First-principles data

## C6H7Cl2N [P21/c]
r2SCAN+rVV10 results
volume: 11 Å³ per atom
experimental value: volume = 11.51 Å³/atom (133 K, diffraction)

## β-bismuth ferrite [Pnma]
r2SCAN+U results
bulk modulus: 181 GPa
experimental value: BiFeO3 (R3c): bulk modulus = 100 GPa (powder, synchrotron XRD in a diamond anvil cell at room temperature)